DFT results

monoclinic Y6Se9S2 (Pm)
functional: r2SCAN
calculated band gap Eg: 0.8 eV

monoclinic Mn3RbO6 (C2/c)
functional: HSE06
calculated band gap Eg: 2.4 eV

monoclinic HgAg2S2 (P2_1/c)
functional: HSE06
calculated band gap Eg: 1.4 eV

tetragonal Mn2NBr (I-42d)
functional: r2SCAN
calculated band gap Eg: 1.7 eV

Pt5Cu4Sb (P-1)
functional: r2SCAN
calculated band gap Eg: 0.0 eV

orthorhombic ScOCl (scandium oxychloride) (Pmmn)
functional: HSE06
calculated band gap Eg: 6.0 eV

tetragonal Cu3BrCl2 (I4/mmm)
functional: r2SCAN+rVV10
calculated band gap Eg: 0.8 eV

triclinic Li3Ge2Si4N9 (P1)
functional: r2SCAN
calculated band gap Eg: 4.5 eV

rhombohedral Ac3Li3P4 (R-3m)
functional: HSE06
calculated band gap Eg: 0.8 eV

Sr3Sc2O5Se (P4/mmm)
functional: DD-r2SCANH with spin-orbit coupling
calculated band gap Eg: 5.0 eV

trigonal Mg4SiTe2 (P3m1)
functional: r2SCAN+rVV10
calculated band gap Eg: 1.2 eV

trigonal CoAsO4 (P3_121)
functional: HSE06
calculated band gap Eg: 3.1 eV

double perovskite MoFeCa2O6
functional: r2SCAN+U
calculated band gap Eg: 0.9 eV

tetragonal Th2Mg2Ba5O11 (I4/mmm)
functional: HSE06
calculated band gap Eg: 3.6 eV

cubic CsLiSO4 (cesium lithium sulfate) (F-43m)
functional: r2SCAN0
calculated band gap Eg: 8.2 eV

monoclinic SnFr4Te2Se (Cm)
functional: HSE06
calculated band gap Eg: 2.4 eV

BiPtSe (P213)
functional: HSE06
calculated band gap Eg: 0.0 eV
expt.: BiPtSe (pyrite type): band gap 0 eV (a metal, no gap)

TiSi2O6 (P43212)
functional: r2SCANh
calculated band gap Eg: 5.9 eV

rhombohedral CsTaF6 (cesium hexafluorotantalate) (R-3)
functional: an optimally tuned hybrid with spin-orbit coupling
calculated band gap Eg: 11.6 eV

orthorhombic Fe2S (Pnma)
functional: r2SCAN+rVV10
calculated band gap Eg: 0.0 eV

monoclinic (NH4)2B4O7·H2O (Cc)
functional: an optimally tuned hybrid
calculated band gap Eg: 8.0 eV

orthorhombic CoWB (Pnma)
functional: HSE06
calculated band gap Eg: 0.0 eV

monoclinic InCd2LiSe4 (Cm)
functional: HSEsol
calculated band gap Eg: 1.6 eV

monoclinic FeNaSiF7 (C2/m)
functional: r2SCAN
calculated band gap Eg: 1.1 eV

rhombohedral ordered GeTe0.5Se0.5 (R3m)
functional: HSE06
calculated band gap Eg: 0.7 eV

tetragonal LaOCl (P4/nmm)
functional: r2SCAN
calculated band gap Eg: 4.6 eV

rhombohedral Ga3Ho (R-3m)
functional: r2SCAN
remark: 4f levels left out
calculated band gap Eg: 0.0 eV

orthorhombic ReMo2B3 (Cmcm)
functional: PBE
calculated band gap Eg: 0.0 eV

triclinic IrLi3O4 (P-1)
functional: r2SCAN
calculated band gap Eg: 0.5 eV

RbU2O6 (Ima2)
functional: HSE06
calculated band gap Eg: 2.9 eV

anti-CdCl2-type Cs2O (R-3m)
functional: evGW0
calculated band gap Eg: 2.6 eV
expt.: band gap 2.0 eV (n-type)

orthorhombic Cu2BaSe2
functional: r2SCAN+D3
calculated band gap Eg: 1.1 eV
expt.: band gap 1.63 eV (diffuse reflectance)